r²SCAN+rVV10 predicts that hexagonal MoTe2 (+1% uniaxial strain along [11-20]) has a minimum optical phonon frequency ω_min at the Γ point (imaginary modes negative) of 23.28 cm-1, an average lattice thermal conductivity at 300 K of 18.54 W/(m·K), a κ_L perpendicular to c at 300 K of 26.65 W/(m·K) and a mean phonon thermal conductivity κ_ph at 300 K, excluding phonon-isotope scattering of 19.85 W/(m·K). Measurements on unstrained MoTe2 (P63/mmc) find a thermal conductivity of 2.5 W/(m K) (single crystal, along c, 300 K, TDTR) and a thermal conductivity of 19 W/(m K) (single crystal, in the basal plane, 300 K, beam-offset TDTR).
PBEsol predicts that CsRbLi4Br6 (C2/m) (on the lattice of CsRbLi4Cl6) has a mean electronic dielectric constant ε_∞ of 3.403 and an orientationally averaged refractive index in the long-wavelength limit of 1.845.
PBEsol predicts that Er2BiTe (R-3m) (at 4.5 GPa) has a lattice parameter a of 4.291 angstrom, a cell parameter along the c axis of 21.05 angstrom, a density of 9.960 g/cc, a mean nearest-neighbour distance of 3.033 angstrom, a shortest bond length from Er to its first coordination sphere of 3.030 angstrom and a maximum distance from Er to its first-shell neighbors of 3.041 angstrom.
r2SCAN gives Fe2CoGe (P4/mmm) (remark: doubtful) a Hill shear modulus of 68.94 GPa, an E_VRH of 177.7 GPa, a C11 of 175.6 GPa, a C12 of 117.1 GPa, a C13 of 112.1 GPa and a C33 of 241.8 GPa.